optB88-vdW run on tetragonal Ni6SbTe2 in I4mm finished: formation energy from the elements = -0.13 eV/atom
PET-MAD-S 1.6 (machine-learned potential) run on monoclinic Ir2Au2Ga3Al3 in Pm, -0.8% uniaxial strain along [001] finished: volume = 16.5 A^3/atom
rSCAN run on MoSSe, 2D sheet, -2% biaxial strain in its plane finished: E(ε) − E(0) = 12.77 meV per atom, mean in-plane stress (σ_xx + σ_yy)/2 (negative in compression) = -3.435 N/m
PBE+D3 run on willemite-II Si3N4 in I-43d, at 4 GPa finished: volume = 9.6 A^3/atom; vs observed: Si3N4 (P63/m) at ambient pressure: volume = 10.39 Å³/atom (150 K, diffraction)
rVV10 run on trigonal WSn2S6 in P-3m1 finished: formation energy from the elements = -0.46 eV/atom
GGA-PBEsol run on PtSn4 in P4/nbm, on the lattice of PtPb4 (remark: doubtful) finished: DOS near E_F (about ±0.2 eV) = 0.452 states/eV per atom
GGA-PBE run on hexagonal VNiSi in P-62m, on the lattice of VRuSi finished: theoretical band gap E_g = 0.00 eV
GGA-PBE run on Hf2ZrFe6Ni3 in R-3m finished: volume = 13.5 A^3/atom
r²SCAN run on NASICON-type RbSn2P3O12, +0.8% uniaxial strain along [0001] finished: E(ε) − E(0) = 0.305 meV per atom, uniaxial stress σ (positive in tension) = 1.071 GPa
PET-OMat-S (machine-learned potential) run on hexagonal NiIn2TiO6 in P-6m2 finished: lowest zone-center optical phonon frequency (negative if imaginary) = -36.53 cm-1
GGA-PBEsol run on monoclinic CoAl7 in P2/m, +3% biaxial strain in the (001) plane finished: first-shell Al bond distance (max.) = 2.922 Å, out-of-plane strain normal to (001) = -2.864 %
GGA-PBEsol run on rhombohedral TaNbCN in R3m finished: DOS near E_F (about ±0.2 eV) = 0.294 states/eV per atom, avg. Fermi velocity v_F = 7.786 10⁵ m/s, direction-averaged Drude plasma frequency = 7.069 eV, intraband plasma energy for polarisation parallel to the basal plane = 7.992 eV, ω_p ∥ c = 4.705 eV, direction-averaged resistivity scaling figure of merit (ρ_0λ) = 8.582 10⁻¹⁶ Ω m²
GGA-PBE run on orthorhombic HfSn2GeO8 in Imm2 finished: volume = 11.9 A^3/atom
GGA-PBEsol run on tetragonal BaPbZr2O6 in I4mm, -0.5% uniaxial strain along [100] finished: theoretical band gap E_g = 3.30 eV
DFT-LDA run on trigonal PdNiAgIn2 in P3m1, +1.5% biaxial strain in the (0001) plane, other dimensions held finished: DOS near E_F (about ±0.2 eV) = 0.523 states/eV per atom
WC run on rock-salt AgBr in Fm-3m, -0.5% biaxial strain in the (111) plane finished: theoretical band gap E_g = 0.46 eV; vs observed: unstrained AgBr (Fm-3m): band gap = 2.8 eV (probably from optical gap)